Simulation summary

Calculations on BaNi3ZnSi4 (barium nickel zinc silicide) [No. 63] (NM calculation) with r²SCAN+rVV10 yield a V/N of 15 Å³ per atom.

With DFT-r2SCAN, we obtain for AgTe3 (silver telluride) [No. 14] a V/N of 36 Å³ per atom. As measured, AgTe3 (R3m) has a volume of 28.44 Å³/atom (diffraction).

Calculations on CsNaSb2 [C2221] with HSEsol yield a V/N of 40 Å³ per atom.

Calculations on Mg2SiSe4 [No. 82] with HSEsol yield a V/N of 25 Å³ per atom.

Calculations on KAg3S2 (potassium silver sulfide) [No. 12] with r²SCAN+rVV10 yield a V/N of 22 Å³ per atom.

Calculations on RbZnSb (rubidium zinc antimonide) [No. 194] with DFT-r2SCAN yield a V/N of 34 Å³ per atom.

Calculations on CuLiAsO4 [No. 74] with DFT-r2SCAN yield a V/N of 10 Å³ per atom.

With DFT-PBEsol, we obtain for rock-salt nickel hydride a V/N of 6 Å³ per atom.

Calculations on Zn7Mn2O9 [P31m] with r²SCAN+U yield a V/N of 12 Å³ per atom.

With HSEsol, we obtain for MgCu4Se2S [No. 166] a V/N of 16 Å³ per atom.

Calculations on MnIr2S4 (manganese iridium sulfide) [No. 227] with DFT-r2SCAN yield a V/N of 18 Å³ per atom.

Calculations on Na4B2O5 [Cmcm] with DFT-r2SCAN yield a V/N of 12 Å³ per atom. In the lab, Na4B2O5 (C2/c) shows a volume of 11.42 Å³/atom (diffraction).

Calculations on Sc2Ru5B4 (scandium ruthenium boride) [No. 55] with DFT-r2SCAN yield a V/N of 12 Å³ per atom.

With r²SCAN+rVV10, we obtain for Tl2HfF6 (thallium hafnium fluoride) [No. 15] a V/N of 15 Å³ per atom.

Calculations on CeW4O13 (cerium tungsten oxide) [No. 139] with DFT-r2SCAN yield a V/N of 14 Å³ per atom.

Calculations on AgSbS2 [Fd-3m] with DFT-HSE06 yield a V/N of 21 Å³ per atom. Measurements on AgSbS2 (C2/c) find a volume of 23.17 Å³/atom (diffraction).

With DFT-r2SCAN, we obtain for Sc5Ge3 [P63/mcm] a V/N of 20 Å³ per atom.

With DFT-PBE, we obtain for RbMgAs (rubidium magnesium arsenide) [No. 129] a V/N of 30 Å³ per atom.

With DFT-HSE06, we obtain for K2Ag2ZrTe4 (potassium silver zirconium telluride) [No. 21] a V/N of 35 Å³ per atom.

With DFT-r2SCAN, we obtain for Ba2Fe3As4 (barium iron arsenide) [No. 72] a V/N of 24 Å³ per atom.

With DFT-r2SCAN, we obtain for SnSe (tin selenide) [No. 186] a V/N of 32 Å³ per atom. Measurements on SnSe (Fm-3m) find a volume of 27.27 Å³/atom (diffraction).

With DFT-PBE, we obtain for Li3ZnH5 (lithium zinc hydride) [No. 140] a V/N of 9 Å³ per atom.

Calculations on Li2CuMn3N3 (lithium copper manganese nitride) [No. 59] with DFT-r2SCAN yield a V/N of 11 Å³ per atom.

With DFT-r2SCAN, we obtain for NaF (sodium fluoride) [No. 63] a V/N of 12 Å³ per atom. Measurements on NaF (Fm-3m) find a volume of 12.49 Å³/atom (341 K, diffraction).